DFT results

| compound | space group | system | functional | remark | result | measured |
|---|---|---|---|---|---|---|
| monoclinic Sc<sub>7</sub>InN<sub>8</sub> | P2/m | point defect Zr<sub>Sc</sub> (site 3 of 5), Zr doping level: 7.14% | PBE | - | a-axis length 5.559 Å; cell length b 3.211 Å; unit-cell edge length c 10.64 Å; ⟨d<sub>NN</sub>⟩ (dopant site, 6-fold coordination) 2.254 Å; change in average atomic volume 0.237 % | - |
| orthorhombic Al<sub>6</sub>P<sub>5</sub>As | Pmm2 | point defect H<sub>i</sub><sup>0</sup>, 24 atoms per supercell | LDA | doubtful | total spin moment m<sub>s</sub> of the cell 0.110 μB; largest local magnetic moment (spin contribution) 0.008 μB | - |
| monoclinic MgZn<sub>4</sub>O<sub>5</sub> | Cm | - | HSE06@PBE | - | computed widest gap in the density of states around E<sub>F</sub> 2.903 eV; computed E<sub>gap</sub> (HOMO-LUMO) 2.903 eV | Mg0.2Zn0.8O (wurtzite, P63mc): band gap = 3.58 eV (film, 300 K, UV-Vis transmittance and reflectance) |
| MgInAlO4 | R3m | (11-20) surface, 4.9 Å film | PBE | - | valence band maximum below the vacuum level 5.72 eV | - |
| orthorhombic IrPt | Pmmn | (010) surface plane, d<sub>slab</sub> = 11.6 Å | PBEsol | - | surface energy σ 2.82 J/m2 | - |
| monoclinic Ag<sub>3</sub>Al<sub>4</sub> | C2/m | (100) surface plane, d<sub>slab</sub> = 5.7 Å | PBEsol | - | electron work function 4.22 eV | - |
| hexagonal Mn<sub>2</sub>P | P-62m | (10-10) surface plane, d<sub>slab</sub> = 10.4 Å | PET-OMat-S (machine-learned potential) | - | surface energy σ 1.96 J/m2 | - |
| monoclinic SnGeSb<sub>4</sub>Te<sub>8</sub> | Cm | nanosheet, layer number N = 1 | PBE+D3(BJ) | - | computed electronic band gap 0.24 eV | - |
| SnPtS2Se2 | C2/m | sheet, 2 layers | HSE06@PBE | - | computed electronic band gap 1.16 eV | - |
| rhombohedral In<sub>3</sub>Al<sub>2</sub>As<sub>4</sub>Sb | R3m | - | PET-OMat-S (machine-learned potential) | - | C<sub>44</sub> 24.26 GPa | - |
| ReMo3S8 | Pmm2 | neutral missing sulfur atom (site 4 of 4), 24-atom cell, from the pure elements | SevenNet-l3i5 (machine-learned potential) | doubtful: it includes the strain energy of another functional's geometry | E<sub>f</sub> 2.11 eV | - |
| tetragonal MgTaNbO<sub>6</sub> | P-42<sub>1</sub>m | point defect Zr<sub>Nb</sub>, 1 out of 4 | r2SCAN | - | computed widest gap in the density of states around E<sub>F</sub> 3.066 eV; computed E<sub>gap</sub> (HOMO-LUMO) 0.000 eV | - |
| rhombohedral YAlO<sub>3</sub> | R-3c | (11-20) surface plane, d<sub>slab</sub> = 7.9 Å | SevenNet-l3i5+D3(BJ) (machine-learned potential) | - | surface energy σ 1.64 J/m2 | - |
| AuSn<sub>4</sub> | - | slab cut parallel to the (001) plane, thickness ≈ 10 Å, Pb substituted for the outermost Sn | r2SCAN | - | mean density of states in a window of roughly ±0.2 eV centred on E<sub>F</sub> 0.458 states/eV per atom | - |
| trigonal SnSiC<sub>2</sub> | P3m1 | - | PBEsol | - | a-axis length 3.326 Å; unit-cell edge length c 16.38 Å | - |
| HfZr3 | P63/mmc | (0001) surface, 7.6 Å film | revPBE | doubtful: it includes the strain energy of another functional's geometry | surface energy σ 1.57 J/m2 | - |
| orthorhombic NbPS | Immm | (001) surface plane, d<sub>slab</sub> = 11.9 Å | LDA | - | electron work function 5.28 eV | - |
| rutile VO<sub>2</sub> | P4<sub>2</sub>/mnm | (100) surface plane, d<sub>slab</sub> = 9.1 Å | SevenNet-l3i5 (machine-learned potential) | - | surface energy σ 0.92 J/m2 | - |
| tetragonal AlSc<sub>4</sub>N<sub>5</sub> | I4/m | - | PBEsol | - | E<sub>form</sub> -1.85 eV/atom | - |
| WMoO6 | Amm2 | V substituting for Mo, 1 in 4 | PBE | doubtful | total spin moment m<sub>s</sub> of the cell 0.325 μB; largest local magnetic moment (spin contribution) 0.031 μB | - |
| tetragonal Be<sub>3</sub>FeCoZn<sub>3</sub> | P-4m2 | - | PBE | - | magnetic moment per atom 0.26 μB per atom | - |
| monoclinic IrNi<sub>3</sub>Ge<sub>2</sub>Si<sub>2</sub> | Pm | - | PET-OMat-S (machine-learned potential) | - | E<sub>form</sub> -0.41 eV/atom | - |
| half-Heusler LiMgAs | - | (110) surface plane, d<sub>slab</sub> = 6.6 Å | r2SCAN | - | computed smallest direct gap 1.766 eV | - |
| rock-salt CsCl | Fm-3m | (110) surface, 22.5 Å film | PBEsol | - | electron affinity (EA) 1.29 eV | - |
| hexagonal AlInO<sub>3</sub> | P6<sub>3</sub>/mmc | (10-10) surface plane, d<sub>slab</sub> = 11.3 Å | PBE0@PBE | - | computed smallest direct gap 3.763 eV | - |
| orthorhombic La<sub>2</sub>CdSi | Amm2 | (010) surface plane, d<sub>slab</sub> = 6.8 Å | PBE | - | average nearest-neighbor distance 2.914 Å; film thickness t from the outermost nuclear positions 4.823 Å; closest atom–atom distance 2.737 Å | - |
| rhombohedral Sn<sub>4</sub>SeS<sub>7</sub> | R3m | - | PET-OMat-S (machine-learned potential) | - | Voigt–Reuss–Hill shear modulus 25.50 GPa; polycrystalline Young's modulus (Hill) 62.29 GPa; highest Gamma-point phonon wavenumber of the calculated cell 301.3 cm⁻¹; excess enthalpy over a mechanical mixture of Fd-3m SnS<sub>2</sub> and Fd-3m SnSe<sub>2</sub> 3.311 meV per atom | - |
| orthorhombic WMo<sub>4</sub> | Fmmm | (010) surface plane, d<sub>slab</sub> = 4.4 Å | PBEsol | - | mean density of states in a window of roughly ±0.2 eV centred on E<sub>F</sub> 0.991 states/eV per atom | - |
| BN | - | point defect C<sub>N</sub> in a sheet, 1 out of 16 | PBEsol | - | a-axis length 2.517 Å; separation of the outermost nuclei along the surface normal 0.000 Å; ⟨d<sub>NN</sub>⟩ (dopant site, 3-fold coordination) 1.510 Å; per-atom area change ΔA/A<sub>0</sub> 0.982 % | - |
| hexagonal TaNbN<sub>2</sub> | P-6m2 | (11-20) surface plane, d<sub>slab</sub> = 5.9 Å | PBEsol | - | mean density of states in a window of roughly ±0.2 eV centred on E<sub>F</sub> 0.626 states/eV per atom | - |
| KGdOSe | R3m | (11-20) surface, 7.7 Å film | PBE | - | valence band maximum below the vacuum level 4.38 eV | - |
| cubic Mo<sub>6</sub>IrPt | Pm-3 | - | r2SCAN | - | mean density of states in a window of roughly ±0.4 eV centred on E<sub>F</sub> 1.039 states/eV per atom | - |